Simulation summary

We ran DFT-PBE on C_B (site 2 of 2) in ZnTaB₄ (Pmmm, No. 47) (doped with 3.12% carbon) and found that its DOS near EF (about ±0.4 eV) is 0.179 states/eV per atom.
We ran DFT-PBE on a (101̄0) slab of NbTa₂C₃ (P3̄m1, No. 164) (film thickness 5.4 Å) (remark: doubtful: it includes the strain energy of another functional's geometry) and found that its specific surface energy is 3.37 J/m^2.
When a 2D sheet of ordered Sb₂S₀.₅Se₂.₅ is calculated with DFT-HSE06, the electron affinity is 4.73 eV.
We ran DFT-HSE06 on the (11-20) surface of YAl3N4 (P3m1) (4.9 Å film) and found that its theoretical Eg is 2.58 eV.
We ran DFT-PBEsol on Ni₃Co₂Si₁₀ (Immm, No. 71) and found that its formation energy per atom is -0.54 eV per atom.
When GaIn₃TeSe₃ (Cm, No. 8) is calculated with PBE+D3(BJ), the mh* (harmonic average over directions) is 0.118 m_0.
When Al₂GaInO₆ (R3, No. 146) is calculated with DFT-r2SCAN, the average electron effective mass is 0.32 m_0.
When the (100) surface of Sr2HfZrO6 (I4/m) (11.5 Å film) is calculated with DFT-PBEsol, the average nearest-neighbor distance is 2.113 angstrom, the height difference between the highest and lowest nuclei in the film is 10.52 angstrom and the min. internuclear distance is 1.926 angstrom.
We ran WC on a 2D sheet of ordered Hf₀.₅Zr₀.₅Se₂ (C2/m, No. 12) (1-layer slab) and found that its theoretical minimum direct energy gap is 0.362 eV.
When TaNb2Ge6 (C222) is calculated with PET-MAD-S 1.6 (machine-learned potential), the Hill-averaged shear modulus GH is 115.9 GPa, the polycrystalline Young's modulus (Hill) is 272.2 GPa, the highest phonon frequency at q = 0 for the cell used in the calculation is 252.9 cm⁻¹, the TaGe₂–NbGe₂ mixing energy (P6222 endmembers as reference) is 0.066 meV per atom, the Poisson's ratio (Hill) is 0.174 and the vL (polycrystal) is 5.645 km s⁻¹.
In the lab, MgO (Fm-3m) shows a mean surface energy of 1 J/m² (298 K, in vacuum or inert gas). We ran revTPSS on a (110) slab of MgO (film thickness 10.5 Å) and found that its specific surface energy is 2.37 J/m^2.
As measured, ScPO4 (I41/amd) has a volume of 10.43 Å³/atom (diffraction). When zircon-type ScPO₄ (I4₁/amd, No. 141) is calculated with MACE-MPA-0 (machine-learned potential), the volume per atom is 10.9 Å^3/atom.
When ordered Mo₀.₂₅W₀.₇₅ (Fm3̄m, No. 225) is calculated with DFT-PBEsol, the theoretical Eg is 0.00 eV.
When Cd substituting for In (site 2 of 2) in In2GaP3 (P3m1) (1 in 8) is calculated with HSE03, the theoretical max. energy gap near EF is 1.162 eV and the theoretical highest occupied to lowest unoccupied eigenvalue gap is 0.000 eV.
When CdZnMg₆O₈ (Cm, No. 8) is calculated with PW91, the average electron effective mass is 0.29 m_0.
In experiments on bulk Ca2Si (Pnma), the band gap is 0.9 eV (298 K, from conductivity slope or optical absorption edge, not stated which). We ran DFT-PBEsol on a (111) slab of Ca₂Si (Fm3̄m, No. 225) (film thickness 16.6 Å) and found that its theoretical Eg is 0.59 eV.
We ran PBE+D3 on ordered Mg₀.₇₅Zn₀.₂₅Te (P4̄3m, No. 215) and found that its average electron effective mass is 0.16 m_0.
When a (112̄0) slab of AlInO₃ (R3c, No. 161) (film thickness 5.2 Å) is calculated with HSE06@PBE, the ionisation energy is 7.65 eV.
When Ba₂K₅Sb₃ (I4/mmm, No. 139) is calculated with PET-MAD-S 1.6 (machine-learned potential), the formation energy per atom is -0.81 eV per atom.
When a (010)-oriented film of SnBaS₂ (approximately 12 Å thick, with Sr on the outermost Ba sites) is calculated with HSE06@PBE, the theoretical Eg is 2.38 eV.
When a (112̄0) slab of BaSi₂ (P6/mmm, No. 191) (film thickness 4.1 Å) is calculated with DFT-PBEsol, the DOS near EF (about ±0.2 eV) is 0.387 states/eV per atom.
When a sheet of TiSTe (P3m1) (1 layer) is calculated with DFT-PBE, the theoretical Eg is 0.00 eV.
We ran DFT (LDA) on a neutral Zr vacancy in Zr2AlC MAX phase (P63/mmc) (32-atom cell, from the pure elements) and found that its defect formation enthalpy ΔHf is 5.96 eV.
We ran DFT-PBEsol on Al₃Ga₃InYN₈ (Pm, No. 6) and found that its volume per atom is 12.2 Å^3/atom.